According to PBEsol, rhombohedral GdZnPO in R-3m (+0.5% uniaxial strain parallel to [1-100]) has an average lateral strain of -0.131 %. According to optB88-vdW, gray selenium (Se) (-1.2% isotropic strain within the (0001) plane) has an atomic volume of 26.5 Å^3/atom. In experiments on unstrained Se (P3221), the volume is 27.10 Å³/atom (diffraction). According to rev-vdW-DF2, hexagonal Ge2Sb2Te5 in P-3m1 (+0.5% uniaxial strain parallel to [1-100]) has a lattice parameter a of 4.291 Å, a c lattice constant of 17.11 Å, a theoretical density of 6.269 g/cm^3, an average nearest-neighbor distance ⟨d_NN⟩ of 3.002 Å, a smallest first-neighbour distance of tellurium of 2.988 Å and a distance from Te to its farthest first-shell neighbor of 3.195 Å. Measurements on unstrained Ge2Sb2Te5 (hexagonal, P-3m1) find a = 4.225, c = 17.239 Å. Measurements on unstrained Ge2Sb2Te5 (trigonal, P-3m1) find a density of 6.35 g/cm³ (single crystal, X-ray density). At the PET-OMat-S (machine-learned potential) level, wurtzite InSb (+3% isotropic strain within the (11-20) plane) shows an atomic volume of 38.0 Å^3/atom. Experimentally, unstrained InSb (F-43m) has a volume of 34.12 Å³/atom (diffraction). At the PBE level, tetragonal IrCoAl2 in P4/mmm (+1.2% uniaxial strain parallel to [001]) shows a magnetization M of 0.06 μB/atom. At the MACE-MPA-0 (machine-learned potential) level, HfMoN2 in P3m1 (-1.6% biaxial strain in the (0001) plane) shows an elastic strain energy of 7.558 meV/atom and an average in-plane normal stress (+ tensile, − compressive) of -7.205 GPa. At the PBEsol level, MgCuZn in Imma (+1.6% biaxial strain in the (001) plane) shows a density of states within about 0.2 eV of the Fermi energy of 0.247 states/eV per atom, an elastic strain energy of 3.585 meV/atom and an average in-plane normal stress (+ tensile, − compressive) of 2.542 GPa. At the PET-OMAD-S (machine-learned potential) level, beta-Ga2O3 in C2/m (+2% biaxial strain in the (100) plane) shows an atomic volume of 10.7 Å^3/atom. Measurements on unstrained Ga2O3 (C2/m) find a volume of 10.44 Å³/atom (273 K, diffraction).